Computed values

r²SCAN+U, at 300 K with vibrations gives Cu(IO₃)₂ (copper(II) iodate) (space group #4) a vibrationally corrected r²SCAN+U equilibrium volume at 300 K of 15.03 Å³/atom. r²SCAN predicts that Ca₂TmNbO₆(112) (space group #44) (remark: perhaps lowered by a distortion) has a surface energy σ of 0.98 J/m^2. r²SCAN gives Cu₃TaSe₂S₂(001) (space group #35) a surface energy σ of 0.48 J/m^2. r²SCAN+rVV10 predicts that Hf₃GeO₈ (space group #215) has an E_f of -3.38 eV atom⁻¹. HSE06 gives TlBa₂TaO₆ (space group #225) a computed smallest direct gap of 4.19 eV and a computed band gap with SOC of 3.87 eV. anisotropic Eliashberg theory in r²SCAN gives ScGe₂ (scandium digermanide) (space group #63) a superconducting transition temperature from anisotropic Eliashberg theory in r2SCAN, including any correction for spin-orbit coupling of 1.3 K. r²SCAN with the gap of HSE06, with independent particles predicts that C-type lutetium oxide has a highest principal refractive index n_max (λ → ∞) of 1.93 and an oscillator energy in the single-oscillator model of refractive index dispersion of 10.8 eV. r²SCAN+rVV10, without spin-orbit coupling, over all directions predicts that Zn2TeS (space group P-4m2) has a CBM effective mass of 0.19 m0. r²SCAN predicts that diopside (CaMgSi2O6) (space group C2/c) has a r2SCAN phonon thermal conductivity in the a direction at 300 K from Boltzmann transport theory of 6.83 W/(m·K), a b-axis lattice thermal conductivity at 300 K from the Boltzmann transport equation with r2SCAN of 5.81 W/(m·K), a κL,c(300 K) from DFT (r2SCAN) + phonon BTE of 10.37 W/(m·K), a phonon mean free path at 50% cumulative lattice thermal conductivity at 300 K (BTE, r2SCAN) of 22.0 nm, an isotopically pure average lattice thermal conductivity at 300 K (r2SCAN, BTE) of 7.81 W/(m·K) and a four-phonon contribution to the total scattering rate of heat-carrying phonons at 300 K (BTE, r2SCAN) of 6.5 %. Measurements on it find a thermal conductivity of 5.38 W/(m K) (300 K) and a thermal conductivity of 6.65 W/(m K) (300 K). HSE06 gives NaB₃H₈ (sodium octahydrotriborate) (space group #59) a computed E_gap of 6.12 eV. r²SCAN gives TaMn3Ni12 (space group P4/mmm) a V/N of 11.4 Å³/atom. G0W0 from r²SCAN gives Bi₂TiO₅ (space group #36) a hole complexity factor (G0W0) of 1.2, a G₀W₀ quasiparticle hole mass in the direction of smallest mass of 0.76 m0, a G0W0 hole effective mass along the heaviest direction of 5.42 m0, an assured G₀W₀ valence-band complexity factor of 1.2 and an assured G0W0 hole DOS effective mass of 1.62 m0. r²SCAN gives Ag2FeSnTe4 (space group I-42m) a shear modulus μ of 14 GPa and a Young's modulus of elasticity of 39 GPa. r²SCAN predicts that MnNiSb₂ (space group #164) has an E_f of -0.21 eV atom⁻¹. r²SCAN gives YCoSn (space group #62) a V/N of 21.1 Å³/atom. r²SCAN gives Fe₁₃Co₃ (space group #123) a shear modulus μ of 89 GPa and a Young's modulus of elasticity of 232 GPa. r²SCAN gives HfZr₂N₄ (space group #63) a net magnetization of 0.00 μ_B/atom. r²SCAN+rVV10 gives La₅Se₄Br (space group #166) an E_f of -2.11 eV atom⁻¹. r²SCAN gives RuBe₄(130) (space group #63) a surface energy σ of 2.25 J/m^2. r²SCAN+rVV10 predicts that wurtzite cadmium sulfide (space group #186) (temperature: 300) has a κL,c(300 K) from DFT (r2SCAN) + phonon BTE of 10.77 W/(m·K). When it is measured, the thermal conductivity is 0.2 W/(cm K), or 20 W/(m K) (wurtzite, along c). G0W0 from r²SCAN predicts that Li₂MgZrO₄ (space group #119) has a hole complexity factor (G0W0) of 3.4, a G₀W₀ quasiparticle hole mass in the direction of smallest mass of 1.02 m0, a G0W0 hole effective mass along the heaviest direction of 36.06 m0, an assured G₀W₀ valence-band complexity factor of 3.4 and an assured G0W0 hole DOS effective mass of 3.39 m0. r²SCAN gives La₃FeO₆ (space group #36) a maximum longitudinal piezoelectric coefficient d33 of 1.5 pC/N, a maximum longitudinal piezoelectric constant e33 of 0.12 C/m², a max. clamped-film piezoelectric constant e31,f of 0.33 C/m², a hydrostatic piezoelectric coefficient dh of 1.7 pC/N, an algebraically smallest principal piezoelectric strain constant under a polar-axis field of -0.82 pC/N and a maximum shear-mode piezoelectric charge coefficient of 3.8 pC/N. r²SCAN gives Fe₃Si₂O₈ (space group #14) a net magnetization of 0.00 μ_B/atom. r²SCAN+U gives NiTi₂O₂(PO₄)₂ (space group #14) a computed E_gap of 3.51 eV.